Computed values

When orthorhombic Te2V2O9 (No. 43) is calculated with DFT-PBEsol, the a-axis lattice constant is 6.754 Å, the cell parameter along the b axis is 28.00 Å, the lattice constant c is 7.052 Å, the density ρ is 4.991 g/cm^3 and the ⟨d_NN⟩ is 1.786 Å. Experiment gives Te2V2O9 (Fdd2) a = 6.794, b = 28.01, c = 7.218 Å (diffraction, on the paper's own axes).
We ran DFT-PBE on tetragonal Mg2PbP2 (No. 115) and found that its density ρ is 4.741 g/cm^3, its ⟨d_NN⟩ is 2.714 Å, its a-axis lattice constant is 3.769 Å, its lattice constant c is 7.836 Å and its average distance from the Mg site to its 5 nearest neighbors is 2.711 Å.
When tetragonal La3Ti2FeO9 (No. 123) (at p = 16 GPa) is calculated with DFT-PBEsol, the DOS near E_F (about ±0.4 eV) is 0.331 states/eV per atom.
We ran DFT (LDA) on orthorhombic silver nitrite (No. 44) ([100] axis strained uniaxially by -1.2%) (remark: without LO-TO splitting) and found that its highest optical phonon frequency at Γ is 1306 cm^-1.
When monoclinic Ta3SbO10 (No. 6) is calculated with HSE06@PBE, the calculated bandgap energy is 2.63 eV.
We ran DFT-PBEsol on monoclinic CdZnW2O8 (No. 3) (-1.5% isotropic strain within the (100) plane) and found that its a-axis lattice constant is 4.916 Å, its cell parameter along the b axis is 5.755 Å, its lattice constant c is 4.930 Å, its density ρ is 8.019 g/cm^3, its ⟨d_NN⟩ is 1.891 Å and its minimum first-shell distance around O is 1.798 Å.
When alpha-silicon nitride (No. 159) (+1% isotropic strain within the (0001) plane) is calculated with DFT-PBEsol, the electron band mass is 0.71 m_0. In experiments on Si3N4 (amorphous), the electron mass is 0.5 m_e (film, approximate value).
We ran PBEsol+D3 on orthorhombic In2GaP3 (No. 44) ([010] axis strained uniaxially by -1.6%) and found that its orientationally averaged effective hole mass (harmonic average) is 0.159 m_0, its E_strained − E_unstrained is 1.962 meV atom⁻¹ and its axial stress under uniaxial loading (tensile positive) is -1.663 GPa.
We ran optB88-vdW on hexagonal antiperovskite SbBa3N and found that its calculated bandgap energy is 0.71 eV.
When monoclinic silver plumbite (No. 15) ([100] axis strained uniaxially by -2%) is calculated with WC, the E_strained − E_unstrained is 0.745 meV atom⁻¹ and the axial stress under uniaxial loading (tensile positive) is -0.686 GPa.
We ran DFT-PBE on orthorhombic CuGe2N3 (No. 36) and found that its a-axis lattice constant is 9.614 Å, its cell parameter along the b axis is 5.554 Å, its lattice constant c is 5.241 Å, its density ρ is 5.953 g/cm^3, its ⟨d_NN⟩ is 1.897 Å and its minimum first-shell distance around Cu is 2.037 Å.
We ran DFT (LDA) on a sheet of antimony oxysulfide (uniaxial strain of +1.2% in the sheet plane, transverse to the shortest primitive vector) and found that its electron affinity is 3.72 eV.
We ran DFT-PBE on delafossite PdCoO2 (No. 166) (at p = 6 GPa) and found that its a-axis lattice constant is 2.827 Å, its lattice constant c is 17.75 Å, its density ρ is 8.002 g/cm^3, its ⟨d_NN⟩ is 1.920 Å, its minimum first-shell distance around O is 1.896 Å and its d_max from O to its first coordination shell is 1.993 Å. Experimentally, PdCoO2 (3R delafossite, R-3m) at ambient pressure has a = 2.83, c = 17.73 Å (300 K).
We ran TASK on tetragonal GeSc2Se2Te2 (No. 119) and found that its calculated bandgap energy is 0.93 eV.
We ran AM05 on Sr2NbZrS2O4 (I4/m) and found that its E_form is -2.57 eV/atom.
When a sheet of BiSbSe3 (+4.8% equibiaxial in-plane strain) is calculated with DFT-PBEsol, the lowest zone-center optical phonon frequency (negative if imaginary) is 43.88 cm^-1.
We ran DFT-PBEsol on tetragonal Y3InN4 (No. 139) and found that its density ρ is 6.508 g/cm^3, its ⟨d_NN⟩ is 2.387 Å, its a-axis lattice constant is 4.821 Å, its lattice constant c is 9.607 Å and its average distance from the Y site to its 6 nearest neighbors is 2.403 Å.
We ran HSE03 on tetragonal sodium lanthanum titanate (No. 123) (+2% isotropic strain within the (110) plane) and found that its calculated bandgap energy is 3.04 eV.
We ran PW91 on hexagonal diamond silicon ([1-100] axis strained uniaxially by +0.5%) (remark: without LO-TO splitting) and found that its highest optical phonon frequency at Γ is 497 cm^-1. When unstrained Si (4-layer polytype, P63/mmc) is measured, the highest zone-centre phonon is 516 cm⁻¹ (powder, Raman at room temperature).
When a sheet of MoTe2 (-0.5% biaxial strain in its plane) is calculated with DFT-PBE, the ⟨d_NN⟩ is 2.739 Å, the thickness between the outermost atoms is 3.638 Å, the minimum first-shell distance around Mo is 2.739 Å and the d_max from Mo to its first coordination shell is 2.739 Å.
When cubic MgZnIn4O8 (No. 216) is calculated with MACE-MPA-0+D3(BJ) (machine-learned potential), the compression modulus is 137 GPa.
We ran DFT (r2SCAN) on B2 ScPt (Pm-3m) and found that its volume is 17.8 Å3/atom. In the lab, ScPt (Pm-3m) shows a volume of 17.45 Å³/atom (diffraction).
We ran AM05 on Pb2SeTe (R-3m) (at 1 GPa) and found that its lowest zone-center optical phonon frequency (negative if imaginary) is 53.32 cm^-1.
We ran DFT-PBE on rhombohedral Pb2ZrHfO6 (No. 160) ([0001] axis strained uniaxially by +1.6%) and found that its volume is 15.0 Å3/atom.